First-principles data

| crystal | symmetry | case | method | remark | result | measured |
|---|---|---|---|---|---|---|
| tetragonal Sr-Pd-Pb compound SrPd2Pb2 | No. 129 | - | DFT-r2SCAN | - | cell volume per atom 25.2 Å3/atom | - |
| ZrNb3In2C2 | P3m1 | - | DFT-r2SCAN | - | E_f -0.60 eV atom⁻¹ | - |
| tetragonal Ca1 Cd1 F8 Na1 Y1 | No. 119 | - | DFT-HSE06 | - | calculated smallest valence-to-conduction band separation at the same k-point 7.55 eV | - |
| CdZnSi2As4 | I-4 | - | DFT-HSE06 | - | calculated smallest valence-to-conduction band separation at the same k-point 1.66 eV; density 4.86 g/cm3; energy above the convex hull of competing phases 10 meV per atom | - |
| langasite-type Ba3Ga3TaSi2O14 | - | - | DFT-r2SCAN | - | E_f -2.91 eV atom⁻¹ | - |
| hexagonal Zr2NiAs2 (zirconium nickel arsenide) | No. 194 | - | DFT-r2SCAN | - | G-modulus 73 GPa; E-modulus 189 GPa | - |
| orthorhombic Cl2 F1 P1 | No. 62 | - | DFT-HSE06 | - | calculated band gap Eg 5.31 eV | - |
| TiIrSb | P4/nmm | - | DFT-r2SCAN | - | E_f -0.54 eV atom⁻¹ | - |
| monoclinic Na3PdIn3O8 (sodium palladium indium oxide) | No. 12 | - | DFT-r2SCAN | - | E_f -1.56 eV atom⁻¹ | - |
| orthorhombic Mg-Cu-Ga compound Mg3Cu3Ga8 | No. 71 | (123) slab | DFT-r2SCAN | - | E_surf 0.87 J/m2 | - |
| tetragonal ZrMn4Si2 (zirconium manganese silicide) | No. 136 | - | DFT-r2SCAN | - | cell volume per atom 14.2 Å3/atom | - |
| trigonal SrZrNi2As2 (strontium zirconium nickel arsenide) | No. 164 | - | the RPA on the bulk modulus (on r2SCAN's orbitals) | - | bulk modulus K calculated within the RPA 100.9 GPa | - |
| orthorhombic Ni3Sb | - | - | PBEsol with the coupling to phonons | - | electronic specific heat coefficient γ 8.32 mJ/(mol K²) | - |
| Ho5Ir2O12 | C2/m | - | DFT-r2SCAN | 4f moments left out; the magnetic order is undecided | magnetic moment 0.16 μB/atom | - |
| orthorhombic Ca-La-Ni compound CaLaNi | No. 62 | - | DFT-r2SCAN | - | cell volume per atom 29.6 Å3/atom | - |
| gypsum (CaSO4·2H2O) | - | - | r2SCAN+rVV10 | - | cell volume per atom 10.0 Å3/atom | volume = 10.31 Å³/atom (293 K, diffraction) |